DFT results

orthorhombic La₂CoO₄
functional: PET-OMat-S (machine-learned potential)
average volume per atom: 14.1 Å³ per atom
observed: volume 13.50 Å³/atom (diffraction)

Si1 Te2 in No. 72
functional: PET-OMat-S+D3(BJ) (machine-learned potential)
average volume per atom: 32.7 Å³ per atom

Ba4 Ge7 Ni4 Si1 in No. 8
functional: DFT-r2SCAN
average volume per atom: 21.6 Å³ per atom

Mg2GeSiN4 in Pmn21
functional: DFT-PBEsol
average volume per atom: 11.2 Å³ per atom

intermetallic Ba₂Ca₇ in No. 162
functional: optB88-vdW
average volume per atom: 42.5 Å³ per atom

intermetallic Pt₂CoNiAl₆ in No. 6
functional: SG4
average volume per atom: 14.7 Å³ per atom

V2Co3Ni in C2
functional: MACE-MPA-0 (machine-learned potential)
average volume per atom: 11.3 Å³ per atom

cobalt nickel boride (CoNiB) in No. 43
functional: PET-OMat-S (machine-learned potential)
average volume per atom: 9.4 Å³ per atom

intermetallic SrMg₄ in No. 87
functional: DFT-PBEsol
average volume per atom: 27.4 Å³ per atom
observed: SrMg4 (P63/mmc): volume 30.15 Å³/atom (diffraction)

intermetallic Sr₂Ca₂Pt₂Pd in No. 160
functional: DFT-r2SCAN
average volume per atom: 26.1 Å³ per atom

Mn₂AlB₂ MAB phase
functional: DFT-PBEsol
average volume per atom: 8.9 Å³ per atom
observed: volume 9.35 Å³/atom (diffraction)

ordered Si₀.₅Sn₀.₅ in No. 58
functional: DFT-r2SCAN
average volume per atom: 27.1 Å³ per atom

intermetallic Ti₄PdPt₃ in No. 42
functional: DFT-r2SCAN
average volume per atom: 15.5 Å³ per atom

intermetallic Ba₂SnBi₂ in No. 36
functional: r2SCAN+rVV10
average volume per atom: 39.6 Å³ per atom

Ge1 Si5 V2 W1 in No. 5
functional: DFT-r2SCAN
average volume per atom: 13.1 Å³ per atom

Y3C2 in P-3m1
functional: PET-MAD-S 1.6 (machine-learned potential)
average volume per atom: 21.0 Å³ per atom

calcium hafnium tin nitride (Ca₃Hf₂SnN₆) in No. 12
functional: LAK
average volume per atom: 13.3 Å³ per atom

Ag3 Gd3 Ge2 Si1 in No. 174
functional: DFT-PBEsol
average volume per atom: 20.1 Å³ per atom

intermetallic NbWMn₄ in No. 164
functional: PET-OMat-S (machine-learned potential)
average volume per atom: 12.8 Å³ per atom

intermetallic CaPtAl₃ in No. 42
functional: OFR2
average volume per atom: 19.4 Å³ per atom

intermetallic Mg₃Gd in No. 225
functional: DFT-r2SCAN
remark: not the ground state
average volume per atom: 24.7 Å³ per atom
observed: volume 24.41 Å³/atom (diffraction)

sodium iridium oxide (Na₂IrO₄) in No. 12
functional: MACE-MPA-0 (machine-learned potential)
average volume per atom: 12.7 Å³ per atom

NbVB in I4/mmm
functional: MACE-MPA-0 (machine-learned potential)
average volume per atom: 11.9 Å³ per atom

calcium oxide (CaO₃) in No. 41
functional: DFT-HSE06
average volume per atom: 12.3 Å³ per atom